Simulation summary

[r2SCAN+rVV10] Hg(HF)₂(OH)F [P2₁/m, no. 11]: volume per atom = 10.0 A^3/atom
[r2SCAN] zinc beryllium sulfide (ZnBeS₂) [Pna2₁, no. 33]: volume per atom = 16.8 A^3/atom
[r2SCAN+rVV10] intermetallic Ru₂VIn [Fm-3m, no. 225]: volume per atom = 14.7 A^3/atom
[r2SCAN] Hf2In [P63/mmc]: volume per atom = 21.6 A^3/atom
[r2SCAN] tungsten platinum carbide (W₄Pt₂C₃) [P6₃/mmc, no. 194]: volume per atom = 12.2 A^3/atom
[r2SCAN] platinum copper boride (Pt₂CuB₂) [P-3m1, no. 164]: volume per atom = 12.1 A^3/atom
[r2SCAN] lithium thorium zirconium telluride (Li₈Th₃ZrTe₁₂) [P2, no. 3]: volume per atom = 31.5 A^3/atom
[r2SCAN] Ra₂Ba₂AcIn₂SnO₁₀ [P4/mmm, no. 123], ISPIN = 1: volume per atom = 17.4 A^3/atom
[HSE06] Sr₂Pt(OH)₂S₂ [C2/m, no. 12]: volume per atom = 18.1 A^3/atom
[PBEsol] CaNi12Ge3As4 [P-6]: volume per atom = 13.6 A^3/atom
[r2SCAN] barium platinum titanium oxide (Ba₅PtTi₂₄O₅₄) [Pmm2, no. 25]: volume per atom = 12.4 A^3/atom
[r2SCAN] Ta₂Si₃As [Cmcm, no. 63]: volume per atom = 15.5 A^3/atom
[rev-vdW-DF2] Ba₂HfSe₂S₂ [I4/mmm, no. 139]: volume per atom = 28.5 A^3/atom
[r2SCAN+rVV10] Sn₄As₂Se [R-3m, no. 166]: volume per atom = 25.7 A^3/atom
[r2SCAN+rVV10] Th3PaC4 [P4/mmm]: volume per atom = 18.5 A^3/atom
[r2SCAN] LiGdSi₂N₄ [Pca2₁, no. 29]: volume per atom = 11.1 A^3/atom
[r2SCAN+rVV10] terbium erbium bromide (TbErBr₃) [Pbam, no. 55]: volume per atom = 34.0 A^3/atom
[r2SCAN] Li3Ta3O8 [R-3m]: volume per atom = 11.2 A^3/atom
[r2SCAN+rVV10] Cs4Zr9N12 [P-3]: volume per atom = 31.4 A^3/atom
[r2SCAN+D4] LiGeSe₂ [P2₁/c, no. 14]: volume per atom = 24.7 A^3/atom; vs experiment: LiGeSe2 (P-1): volume 23.17 Å³/atom (296 K, diffraction)
[r2SCAN] intermetallic Co₈Rh [I4/mmm, no. 139]: volume per atom = 11.3 A^3/atom
[r2SCAN] GaPaO4 [P2/c]: volume per atom = 11.7 A^3/atom
[r2SCAN] beta-LiGaO₂: volume per atom = 10.7 A^3/atom; vs experiment: volume 10.75 Å³/atom (diffraction)
[r2SCAN] intermetallic NbIr₅Sn₂ [I4/mmm, no. 139]: volume per atom = 18.4 A^3/atom